Simulation summary

DFT (LDA) run on Fe3PdPtNi in P3m1 finished: density of electronic states g(E) within roughly 0.2 eV on either side of the Fermi level = 0.606 states/eV per atom, DOS spin polarization near E_F = -42.37 %, maximum spin magnetic moment on a single atom = 2.711 μ_B
DFT-PBEsol run on NbTi3Si8 in Pmm2 finished: volume per atom = 14 Å3/atom
PET-OMAD-S+D3(BJ) (machine-learned potential) run on ordered Sr₀.₅Ca₀.₅O in P6̄m2, +2% uniaxial strain along [1-100], other dimensions held finished: strain energy = 3.355 meV atom⁻¹, uniaxial stress σ (positive in tension) = 3.686 GPa
optB88-vdW run on pyrite-type TiO₂ in Pa3̄, at 8 GPa finished: volume per atom = 9 Å3/atom [observed: TiO2 (P42/mnm) at ambient pressure: volume 10.39 Å³/atom (diffraction)]
DFT-r2SCAN run on LuYOsMg in F-43m, +1.6% uniaxial strain along [110] finished: calculated energy gap = 0.0 eV
AM05 run on Mn-Fe compound MnFe₃ in R3̄m, +1% biaxial strain in the (11-20) plane finished: density of electronic states g(E) within roughly 0.2 eV on either side of the Fermi level = 1.229 states/eV per atom, Fermi-surface average of v_F = 2.533 10⁵ m/s, DOS spin polarization near E_F = 53.84 %, maximum spin magnetic moment on a single atom = 2.082 μ_B
PBE+D3(BJ) run on ordered In₀.₅Ga₀.₅Se in P6₃mc finished: reciprocal of the direction-averaged inverse hole effective mass = 0.144 m0
rSCAN run on lanthanum lutetium aluminum oxide LaLuAl₂O₆ in P4/mmm, at 3 GPa (remark: doubtful) finished: reciprocal of the direction-averaged inverse hole effective mass = 0.890 m0
rSCAN run on titanium molybdenum sulfide TiMoS₄ in P6̄m2, -1.5% uniaxial strain along [1-100] (remark: doubtful) finished: density of electronic states g(E) within roughly 0.2 eV on either side of the Fermi level = 0.130 states/eV per atom
DFT-PBE run on Pt-Cu-Al compound Pt₂Cu₃Al₅ in P4/mmm finished: lattice parameter along the a axis = 3.143 Å, unit cell dimension c = 14.19 Å, theoretical density = 8.478 g/cc, average nearest-neighbor distance = 2.622 Å
DFT (LDA) run on Pd-Ag-Sn compound Pd₃Ag₃Sn₂ in Pmm2 finished: density of electronic states g(E) within roughly 0.2 eV on either side of the Fermi level = 0.379 states/eV per atom
DFT-r2SCAN run on hexagonal LiO finished: average electron effective mass = 0.89 m0